Computed values

compound; symmetry; measured; functional; volume [Å³ per atom]
Ba2LaP2; P-3m1; -; DFT (PBE); 39.9
CsRuPt3P2; P4/nmm; -; r2SCAN meta-GGA; 20.6
Ba2SbI; P63/mmc; -; r2SCAN+rVV10; 45.6
cotunnite-type lead dibromide; -; volume 30.34 Å³/atom (diffraction); r2SCAN+rVV10; 30.2